{"compound": "B20 cobalt monosilicide", "system": "+3% uniaxial strain along [111]", "method": "MACE-MPA-0 (machine-learned potential)", "energy relative to the unstrained cell [meV/atom]": 9.703, "uniaxial stress, positive in tension [GPa]": 9.388}
{"compound": "cubic pyrochlore calcium pyrotantalate", "system": "-1.5% uniaxial strain along [111]", "method": "DFT-r2SCAN", "lattice constant a [Å]": 10.40, "density [g/cm³]": 6.540, "mean distance to the nearest neighbour [Å]": 2.043, "shortest distance from O to its first shell of neighbours [Å]": 1.958, "longest distance from O to its first shell of neighbours [Å]": 2.257, "mean transverse strain [%]": 0.324, "expt.": "unstrained Ca2Ta2O7 (pyrochlore, Fd-3m): a = 10.42 Å"}
{"compound": "CaMgSSe", "space_group": "Amm2", "method": "DFT-r2SCAN", "volume [Å³/atom]": 23.9}
{"compound": "delafossite CuO2Y", "space_group": "R-3m", "system": "+3% shear strain between [11-20] and [1-100]", "method": "DFT-r2SCAN", "energy relative to the unstrained cell [meV/atom]": 2.660, "shear stress [GPa]": 1.849}
{"compound": "BiFTe", "space_group": "R-3m", "method": "DFT-PBEsol", "hole mass (harmonic mean over directions) [m_e]": 0.555, "shear modulus (Hill average) [GPa]": 15.07, "Young's modulus (Hill average) [GPa]": 41.64, "elastic constant C11 [GPa]": 89.76, "elastic constant C12 [GPa]": 41.14}
{"compound": "LaRhTe", "space_group": "F-43m", "method": "DFT-PBEsol", "hole mass (harmonic mean over directions) [m_e]": 0.209, "shear modulus (Hill average) [GPa]": 37.28, "Young's modulus (Hill average) [GPa]": 99.37, "elastic constant C11 [GPa]": 177.7, "elastic constant C12 [GPa]": 59.61}
{"compound": "CSi7", "space_group": "R3", "method": "DFT-r2SCAN", "density of states within about 0.2 eV of the Fermi level [states/eV per atom]": 0.095}
{"compound": "In2Pd3Sc2", "space_group": "R-3m", "method": "DFT-PBEsol", "volume [Å³/atom]": 18.7}
{"compound": "RbSe2Ta", "space_group": "P-6m2", "method": "WC", "formation energy [eV/atom]": -0.92}
{"compound": "Cu3TaS3Se", "space_group": "R3m", "method": "DFT-r2SCAN", "volume [Å³/atom]": 21.2}
{"compound": "Cd4HgTe5", "space_group": "R3m", "method": "DFT-PBEsol", "computed smallest direct gap [eV]": 0.199, "expt.": "Cd4HgTe5 (alloy, F-43m): band gap = 1.05 eV (300 K, optical transmission)"}
{"compound": "Ni2O6SbSc", "space_group": "R3", "system": "-0.5% biaxial strain in the (11-20) plane", "method": "SevenNet-l3i5 (machine-learned potential)", "remark": "not the ground state", "volume [Å³/atom]": 11.1}
{"compound": "Al3Sn", "space_group": "Pm-3m", "method": "WC", "remark": "doubtful", "mean Fermi velocity [10⁵ m/s]": 10.47}
{"compound": "As2CaLaPd2", "space_group": "P-3m1", "method": "DFT-PBEsol", "remark": "without LO-TO splitting", "highest zone-center phonon [cm-1]": 230}
{"compound": "FePd5Pt2", "space_group": "I4/mmm", "method": "PET-OMat-S (machine-learned potential)", "shear modulus (Hill average) [GPa]": 60.00, "Young's modulus (Hill average) [GPa]": 158.8, "highest zone-centre vibration of the computed cell [cm⁻¹]": 226.1, "energy of mixing from PtPd3 and PtFe3 in the Pm-3m structure [meV/atom]": -40.09, "Poisson's ratio (Hill average)": 0.323, "longitudinal speed of sound in a polycrystal [km/s]": 4.119}
{"compound": "As2HfRh2Zr", "space_group": "R3m", "method": "DFT-PBEsol", "elastic constant C13 [GPa]": 115.8, "elastic constant C33 [GPa]": 264.6, "elastic constant C44 [GPa]": 56.63, "Poisson's ratio (Hill average)": 0.333, "longitudinal speed of sound in a polycrystal [km/s]": 5.121, "transverse speed of sound in a polycrystal [km/s]": 2.566}
{"compound": "NiPt", "space_group": "Pm-3m", "system": "on the lattice of NiAl", "method": "PBEsol+SOC", "magnetic moment [μB/atom]": 0.00, "expt.": "unstrained NiPt (disordered, Fm-3m): saturation moment per atom = 0.25 μB (disordered, vibrating sample magnetometer)"}
{"compound": "BiTe2Ti", "space_group": "P-6m2", "method": "DFT-HSE06", "magnetic moment [μB/atom]": 0.23}
{"compound": "defect chalcopyrite cadmium gallium telluride", "space_group": "I-4", "method": "DFT-HSE06", "computed smallest direct gap [eV]": 1.932}
{"compound": "ordered Ga0.2Al0.8N", "space_group": "I4/m", "method": "DFT-r2SCAN", "remark": "doubtful: two programs disagree under PBEsol", "mean lattice thermal conductivity at 300 K [W/(m K)]": 30.34, "lattice thermal conductivity across the c axis at 300 K [W/(m K)]": 30.82, "lattice thermal conductivity along the c axis at 300 K [W/(m K)]": 29.40, "mean lattice thermal conductivity at 300 K with a single isotope of each element [W/(m K)]": 30.56}
{"compound": "RbK3SeSO6", "space_group": "P3m1", "method": "r2SCAN+D3(BJ)", "formation energy [eV/atom]": -1.75}
{"compound": "LaCo2BGe", "space_group": "I4mm", "method": "MACE-MPA-0 (machine-learned potential)", "volume [Å³/atom]": 15.6}
{"compound": "CdH5Rb3", "space_group": "I4/mcm", "method": "DFT-PBEsol", "hole mass (harmonic mean over directions) [m_e]": 1.041, "shear modulus (Hill average) [GPa]": 10.49, "Young's modulus (Hill average) [GPa]": 25.57, "elastic constant C11 [GPa]": 24.11, "elastic constant C12 [GPa]": 7.95}
{"compound": "AsSYZn", "space_group": "R-3m", "method": "r2SCAN+D3(BJ)", "computed band gap [eV]": 0.55}
{"compound": "GaGeTi4", "space_group": "P-6m2", "system": "on the lattice of Ti4GaSn", "method": "DFT-PBEsol", "lowest optical phonon at the zone centre (negative if imaginary) [cm⁻¹]": 109.6}
{"compound": "Cd2Cl2F4InTl", "space_group": "I4mm", "method": "DFT-PBEsol", "remark": "without LO-TO splitting", "highest zone-center phonon [cm-1]": 404}
{"compound": "marcasite-type RuSb2", "space_group": "Pnnm", "method": "DFT-r2SCAN", "remark": "without LO-TO splitting", "highest zone-center phonon [cm-1]": 244}
{"compound": "fluorine", "space_group": "Fmmm", "method": "HSE06+D3", "remark": "doubtful: two programs disagree under rVV10", "computed band gap [eV]": 6.01}
{"compound": "CdSe4TeZn4", "space_group": "Imm2", "method": "TM", "electron effective mass [m_e]": 0.10}
{"compound": "Mg2ZnCdTe4", "space_group": "Pm", "method": "DFT-r2SCAN", "shortest distance from Cd to its first shell of neighbours [Å]": 2.822, "longest distance from Cd to its first shell of neighbours [Å]": 2.841}
{"compound": "3R-TaS2", "space_group": "R3m", "system": "-2% uniaxial strain along [0001]", "method": "DFT (LDA)", "density of states within about 0.2 eV of the Fermi level [states/eV per atom]": 0.761, "mean Fermi velocity [10⁵ m/s]": 2.873, "energy relative to the unstrained cell [meV/atom]": 1.459, "uniaxial stress, positive in tension [GPa]": -1.256}
{"compound": "CsCl-type CaPd", "method": "DFT-r2SCAN", "remark": "doubtful", "mean Fermi velocity [10⁵ m/s]": 5.100}